crystal, space group, system, functional, result, experiment
osbornite (TiN), -, "(110) face, d_slab = 10.5 Å", WC, density of states within about 0.2 eV of the Fermi energy 0.454 states/eV per atom, -
theta-Al2O3, -, -, SevenNet-0 (machine-learned potential), V/N 9.6 Å^3/atom, volume = 9.37 Å³/atom (diffraction)
orthorhombic CoPt2Si6, Immm, -, GGA-PBE, calculated band gap 0.00 eV, -
ordered As2Se0.5S2.5, -, isolated sheet, HSE06@PBE, ionization potential (IP) 6.10 eV, -
L12 Fe3Ni (111) surface, -, d_slab = 4.0 Å, DFT-LDA, net spin moment 2.17 μ_B/atom, -
β-Ga2O3, C2/m, "(100) surface, 17.7 Å film", GGA-PBE, EA 4.45 eV, "electron affinity = 4 eV (single crystal, (100) face, photoemission spectroscopy)"
Ta2TiC3, P-3m1, "(10-10) surface, 10.8 Å film", GGA-PBE, vacuum work function 4.30 eV, -
monoclinic Ta2Nb4C3, Cm, -, RPBE, density of states within about 0.4 eV of the Fermi energy 0.419 states/eV per atom, -